formula  space group  system  method  remark  calculated bandgap [eV]  experiment
Ba$_2$ZrPbO$_6$ (barium zirconium lead oxide)  #123  -  GGA-PBEsol  doubtful  0.49  -
orthorhombic Ba$_2$In$_2$O$_5$  -  -  HSE  -  2.10  optical gap = 2.94 eV (at an unstated temperature, by diffuse reflectance spectroscopy, on a polycrystal)
LuNbO$_4$ (lutetium niobium oxide)  #115  -  GGA-PBE  -  1.47  -
cubic perovskite LaAlO$_3$  -  -1.5% uniaxial strain along [111]  HSE  -  4.87  unstrained LaAlO3 (perovskite, R-3c): band gap = 5.6 eV
In$_3$Ga$_2$AlN$_6$ (indium gallium aluminum nitride)  #8  -  HSE06@PBE  -  1.54  -
Al$_2$SeS  -  ultrathin sheet, on the lattice of Ga2SeS  r²SCAN  -  2.28  -
TiCrB$_3$ (titanium chromium boride)  #63  on the lattice of TiMoB3  optB88-vdW  -  0.00  -
beta-quartz SiO$_2$  -  +1.6% biaxial strain in the (10-10) plane  HSE06@PBE  -  7.26  unstrained SiO2 (amorphous, fused silica): band gap = 9.0 eV (298 K)
rhombohedral CrBr$_3$  -  -  LDA  -  1.08  optical gap = 1.68 eV (4.2 K, optical absorption)
β-Ga$_2$O$_3$  -  +2.4% biaxial strain in the (001) plane  r²SCAN  -  2.58  unstrained Ga2O3 (C2/m): band gap = 4.8 eV (approximate)
CuAu-ordered AgInSe$_2$  #115  -  HSE  -  0.71  AgInSe2 (chalcopyrite, I-42d): band gap = 1.24 eV (direct)
wurtzite BeTe  P63mc  -  HSE06@PBE  -  2.83  BeTe (F-43m): band gap = 2.8 eV